DFT-PBEsol predicts that Zr₂Co₂PSb in R3m, rhombohedral has a calculated widest gap near the Fermi level of 1.045 eV and a calculated gap between filled and empty levels of 1.045 eV.
DFT (LDA) gives the (110) face of TiW₂ in C2/m, monoclinic (7.8 Å film) a work function of 4.2 eV.
DFT-PBEsol gives a two-dimensional structure of InI in Cmcm, orthorhombic (3 layers) an ionization potential of 4.7 eV.
PBE0@PBE predicts that the (100) surface of SiO2 in P21 (4.4 Å film) has an ionization potential of 10.1 eV. Measurements on SiO2 (amorphous) find an ionisation energy of 9.4 eV.
revPBE gives zinc-site magnesium (MgZn) in Cd₂ZnTe₃ in P3m1, trigonal (1 in 4) a calculated widest gap near the Fermi level of 0.829 eV and a calculated gap between filled and empty levels of 0.829 eV.
DFT-PBEsol predicts that Sn substituting for Mn in InMnO3 in P63/mmc (12.5% Sn) (remark: not the ground state) has a density of states within about 0.4 eV of the Fermi level of 0.172 states/eV per atom, a spin polarisation near the Fermi level of 35.45 %, a net spin moment of the cell of 28.01 μB and a largest spin moment on one atom of 3.286 μB.
DFT-PBEsol predicts that cobalt-site copper (CuCo) in RuCoPtNi in P4mm, tetragonal (12.5% Cu) (remark: doubtful) has a net spin moment of the cell of 6.312 μB.
DFT-PBEsol gives NiAl₇ in Fmmm, orthorhombic a volume of 15 Å³ per atom.
PBE0@PBE predicts that a two-dimensional structure of MgPb₃I₈ in P2/m, monoclinic (2 layers) has an ionization potential of 6.9 eV.
DFT-PBEsol predicts that the (010) face of FeCoNi in Imm2, orthorhombic (7.0 Å film) has a mean distance to the nearest neighbour of 2.426 Å, a distance between the film's outermost nuclei of 5.227 Å and a shortest distance between two atoms of 2.413 Å.
DFT (LDA) predicts that MnPSe₃ in C2/m, monoclinic has a density of states within about 0.2 eV of the Fermi level of 0.364 states/eV per atom, a spin polarisation near the Fermi level of 44.33 % and a largest spin moment on one atom of 4.423 μB. Experimentally, MnPSe3 (R-3) has an ordered moment of 3.6 μB (for Mn, 1.5 K, neutron powder diffraction).
DFT-r2SCAN predicts that selenium-site tellurium (TeSe) (next to 1 Hg and 3 Mg) in HgMgSe₂ in P6₃mc, hexagonal (1 in 16) has a substitution energy of 0.7 eV.